DFT results

compound & space group & theory & mean atomic volume [Å3/atom] & measured \\
\hline
YCuS2 & P3m1 & r2SCAN meta-GGA & 20.2 & YCuS2 (Pnma): volume 21.06 Å³/atom (diffraction) \\
FeIr & No. 123 & r2SCAN meta-GGA & 13.3 & - \\
B2 ScIr & No. 221 & DFT (PBEsol) & 16.2 & volume 16.48 Å³/atom (diffraction) \\
SrNiO3 & No. 15 & rev-vdW-DF2 & 11.6 & - \\
GeIr2S3 & P21 & r²SCAN+rVV10 & 15.7 & - \\
MgCoCr4O8 & No. 216 & r²SCAN+U & 10.4 & - \\
AuGa & No. 62 & DFT (PBEsol) & 17.4 & volume 17.14 Å³/atom (diffraction) \\
LiCuF4 & I4/mcm & r2SCAN meta-GGA & 10.4 & - \\
CaAlTiN3 & No. 63 & HSE06 hybrid DFT & 12.3 & - \\
WPtGa4 & No. 22 & r2SCAN meta-GGA & 15.1 & - \\
ZnSnO2 & No. 29 & r²SCAN+rVV10 & 15.7 & - \\
Ni3CuSi4 & No. 6 & r2SCAN meta-GGA & 12.2 & - \\